| formula | symmetry | system | theory | remark | result | observed |
|---|---|---|---|---|---|---|
| SrSnSi3O9 | P-6c2 | V_O, on the crystallographic 6k site with (x, y, z) = (0.42, 0.29, 0.25) | DFT-HSE06 | further charges may be stable | (2+/0) charge transition level above the VBM 2.59 eV; (2+/0) charge transition level below the CBM 3.14 eV | - |
| corundum-type indium(III) oxide | R-3c | (10-11) facet, O termination above In | DFT-r2SCAN | - | vertical relaxation of surface oxygen (negative towards the centre of the slab) -0.01 Å | - |
| PtTeSe4 | C2/m | - | r²SCAN+rVV10 | - | E_hull 63 meV atom⁻¹; energy of cohesion 3.40 eV/atom; theoretical density 7.15 g/cm3; formation energy per atom including spin-orbit coupling -0.155 eV/atom | - |
| wolframite-type gallium tantalate | - | Ga_i | r²SCAN with HSE06 band edges | further charges may be stable | number of unpaired spins in charge state +3 0.00; number of unpaired spins in charge state +2 1; number of unpaired spins in charge state +1 0.00 | - |
| NaLi3BaB6O12 | R-3 | (01-12) facet, O termination above B, from the bulk band edges | DFT-r2SCAN | - | ionization potential (IP) 5.97 eV | - |
| BiSnSbO6 | P-31c | V_Sb | DFT-HSE06 | - | (3-/5-) charge transition level above the VBM 1.52 eV; (3-/5-) charge transition level below the CBM 1.92 eV | - |
| gallium aluminum nitride (GaAl2N3) | Cm | V_N, on the 2a site, fractional coordinates 0.85, 0, 0.82 | r²SCAN with HSE06 band edges | further charges may be stable | ZPL (h⁺ capture at q = 0) 3.56 eV; relaxation energy for hole capture in charge state 0 0.80 eV; average phonon energy for hole capture in charge state 0 58 meV; Huang–Rhys factor S (lower bound, hole capture, q = 0) 13.7; classical activation barrier to radiationless hole capture at a centre of charge 0 2.39 eV; Eem (radiative h⁺ capture, initial charge 0) 2.76 eV | - |
| SrMoO4 | P21/c | O vacancy, site 4e at 0.12 0.65 0.61 | r²SCAN with HSE06 band edges | - | ZPL (h⁺ capture at q = +1) 3.95 eV; relaxation energy for hole capture in charge state +1 0.99 eV; average phonon energy for hole capture in charge state +1 71 meV; classical activation barrier to radiationless hole capture at a centre of charge +1 2.21 eV; Eem (radiative h⁺ capture, initial charge +1) 2.96 eV; emission linewidth at 300 K for hole capture by the +1 charge state 0.67 eV | - |
| calcium lanthanum cobalt boride (CaLaCo4B4) | P4/mmm | dilute-limit Cr incorporation | DFT-r2SCAN | it replaces Co | ΔH_sol at saturation 1.46 eV; volume difference relative to the pure host 4.1 Å³ per solute atom; impurity magnetic moment 1.8 μ_B | - |
| monoclinic hafnia | - | In_Hf–S_O center | DFT-HSE06 | a level of In_Hf–S_O may be missing | spin magnetic moment in the +3 charge state 0 μ_B; spin magnetic moment in the +1 charge state 0 μ_B; spin magnetic moment in the -1 charge state 0 μ_B | - |
| RhSbS3 | Pnma | hole self-trapping | DFT-r2SCAN | no self-trapped carrier was found | stabilisation energy of the self-trapped state 0.00 eV | - |
| Cu2Ga2TeSe3 | C2 | (110) facet, Te termination above Ga, from the bulk band edges | DFT-HSE06 | - | electron affinity (EA) 4.04 eV | - |
| Sn2OF5 | C2/m | (100) surface, ending in F over F and F, from the bulk band edges | DFT-r2SCAN | - | ionization potential (IP) 8.55 eV | - |
| In0.5Ga0.5N | P63mc | random alloy | DFT-HSE06 | - | computed energy gap including spin-orbit interaction 1.65 eV; computed band gap bowing parameter 1.16 eV | In0.5Ga0.5N (alloy, wurtzite, P63mc): band gap 1.75 eV (film, 295 K, optical absorption) |
| MnPt | P4/mmm | neutral Mn vacancy, Mn-rich | DFT-r2SCAN | - | unrelaxed defect formation energy 2.15 eV; net magnetic moment change Δμ 4.9 μ_B | - |
| α-Si3N4 | P31c | - | DFT-r2SCAN | - | ΔEf -1.28 eV/atom | formation enthalpy -828.7 kJ/mol (powder, 298.15 K, fluorine combustion calorimetry) |